DFT results

HSE06 run on Sr2YTaO6 in I4/m finished: volume = 14.1 Å³ per atom; vs lab value: Sr2YTaO6 (P21/c): volume = 14.04 Å³/atom (293 K, diffraction)
r2SCAN+U run on monoclinic TlScCr₂O₈ in C2/m, #12 finished: bulk modulus = 29 GPa
r2SCAN run on tetragonal MnSn₂ in I4/mcm, #140, (111) facet finished: surface energy = 0.82 J/m²
r2SCAN run on tetragonal YNiB₄ in I4/mmm, #139 finished: density = 5.28 g/cm³, energy above competing phases = -33 meV/atom, cohesive energy = 6.20 eV/atom, states at Fermi level = 0.28 per eV per atom